We ran GGA-PBEsol on S2 Se1 Sn1 Te1 Zr1 (space group Cc) (1 + 1 superlattice) and found that its avg. distance from Se to its 3 NNs is 2.717 Å and its avg. distance from Te to its 3 NNs is 2.946 Å.
When Al2 Au1 K1 O4 (space group P$\bar{3}$m1) (2 + 2 superlattice) is calculated with r²SCAN, the density ρ is 6.706 g/cm^3, the average nearest-neighbor distance is 2.108 Å, the cell length a is 2.885 Å, the unit cell dimension c is 24.32 Å, the avg. distance from K to its 12 NNs is 2.748 Å and the avg. distance from Au to its 12 NNs is 2.793 Å.
We ran LDA on Al1 Te1 (space group Fm$\bar{3}$m) (remark: doubtful: it includes the strain energy of another functional's geometry) and found that its E$_{f}$ is -0.26 eV per atom.
We ran MS-B86bl on L12 CrPt$_{3}$ (space group Pm$\bar{3}$m) and found that its V/N is 14.4 Å3/atom. In the lab, CrPt3 (Pm-3m) shows a volume of 14.52 Å³/atom (diffraction).
We ran TPSSh on S2 Sn1 (space group I$\bar{4}$2d) and found that its calculated band gap is 2.89 eV. When S2 Sn1 (P-3m1) is measured, the band gap is 2.34 eV (indirect absorption edge at 5-300 K).
When B2 VRu (space group Pm$\bar{3}$m) is calculated with LAK, the V/N is 13.8 Å3/atom. In experiments on it, the volume is 13.50 Å³/atom (diffraction).
When BaSrS6 (space group C2) (1 + 1 superlattice) is calculated with PET-MAD-S 1.6 (machine-learned potential), the E$_{f}$ is -1.28 eV per atom.
We ran PET-OMat-S (machine-learned potential) on ordered SrNiCuSi$_{0.5}$Ge$_{0.5}$ (space group P3m1) (1 + 1 superlattice) and found that its modulus of rigidity (Hill average) is 30.14 GPa, its Hill Young's modulus E$_{H}$ is 78.34 GPa, its frequency of the highest optical mode at Γ in the computed cell is 314.4 1/cm, its Hill-averaged Poisson ratio is 0.300, its v$_{L}$ (polycrystal) is 4.374 km s⁻¹ and its shear sound speed (polycrystalline) is 2.339 km s⁻¹.